With PBEsol, we obtain for a film, in (100) orientation, of W2RuNi (~8 Å thick ({110} of the parent tetragonal lattice), outermost Ni replaced by Ir) a computed band gap of 0.00 eV.

Calculations on TiMo2Si6 in No. 21 with HSE06 yield a computed band gap of 0.00 eV.

Calculations on a (11-20)-oriented ordered Cd0.4Zn0.6Se surface in No. 160 (8.2 Å slab) with HSE06 yield a computed band gap of 2.55 eV.

Calculations on a (100)-oriented MnCo surface in No. 51 (11.6 Å slab) with HSE06 yield a computed band gap of 0.00 eV.

Calculations on Mo2InGaO8 in No. 5 with SCAN+rVV10 yield a computed band gap of 0.26 eV.

Calculations on a (100)-oriented Ir8Cu surface in No. 139 (12.1 Å slab) with HISS yield a computed band gap of 0.00 eV.

Calculations on a (110)-oriented NbNi2Al surface in No. 123 (13.7 Å slab) with HSE06 yield a computed band gap of 0.00 eV. Measurements on bulk NbNi2Al (Fm-3m) find a band gap of 0 eV (a metal, no gap).

With HSE06, we obtain for a (001)-oriented AuInTe2 surface in No. 121 (13.8 Å slab) a computed band gap of 2.05 eV.